Ge2NiPd (No. 11) (at p = 6 GPa) was studied in r2SCAN meta-GGA, where its d_max from Pd to its first coordination shell equals 2.893 angstrom and its volumetric strain equals -3.744 %.

Within SOGGA11, FeIn3Zr2 (No. 194) (remark: not the ground state; doubtful) is found to have a largest atomic spin magnetic moment of 2.309 μ_B.

Within mBEEF, Fe3Nb2Ni (No. 166) (↑↑ spin arrangement) is found to have an average DOS within approximately ±0.2 eV of the Fermi level of 0.722 states/eV per atom, a spin polarization near the Fermi level of -14.71 % and a largest atomic spin magnetic moment of 1.787 μ_B.

BiNiPd6 (No. 123) was studied in DFT (PBEsol), where its second-order elastic constant C13 equals 159.1 GPa, its second-order elastic constant C33 equals 189.7 GPa, its second-order elastic constant C44 equals 66.41 GPa, its largest atomic spin magnetic moment equals 0.730 μ_B, its Voigt-Reuss-Hill Poisson ratio ν_VRH equals 0.389 and its aggregate compressional wave velocity VP equals 4.295 km/s.

Within MACE-MPA-0 (machine-learned potential), L12 trinickel silicide is found to have an aggregate compressional wave velocity VP of 6.565 km/s, an aggregate shear-wave velocity VS of 3.507 km/s and an elastic-constant Debye temperature TD of 528.1 K.

Within DSH, Zn2PN3 (Cmc21) (+2% biaxial strain in the (001) plane) is found to have a calculated bandgap energy of 4.34 eV. Measurements on unstrained Zn2PN3 (Cmc21) find a band gap of 3.8 eV (powder, 295 K, diffuse reflectance).

Within MACE-MPA-0 (machine-learned potential), Cd4MgSe2Te3 (No. 160) is found to have a Voigt–Reuss–Hill shear modulus of 12.61 GPa, a Hill Young's modulus EH of 33.88 GPa, a second-order elastic constant C11 of 57.55 GPa, a second-order elastic constant C12 of 27.85 GPa, a second-order elastic constant C13 of 23.22 GPa and a second-order elastic constant C33 of 61.50 GPa.

Ce2Cu2AlGa5 (Amm2) was studied in PET-OMat-S (machine-learned potential), where its B0 equals 75 GPa.

Within vdW-DF-C09, AlCo3W2 (No. 123) (with the lattice vectors of Ti2Co3Al) is found to have an average DOS within approximately ±0.2 eV of the Fermi level of 1.332 states/eV per atom, a spin polarization near the Fermi level of -30.16 % and a largest atomic spin magnetic moment of 1.287 μ_B.

Within DFT (PBEsol), CaCu4Mg2Sr (No. 123) (-2% axial strain in the [100] direction) is found to have an atomic volume of 19.2 Å^3/atom.

B4FeNi7 (No. 35) ([001], [010] shear strain component = +4.5%) was studied in r2SCAN meta-GGA, where its calculated bandgap energy equals 0.00 eV.

Within SevenNet-l3i5 (machine-learned potential), B4InN5 (No. 82) is found to have an E_f of -0.56 eV per atom.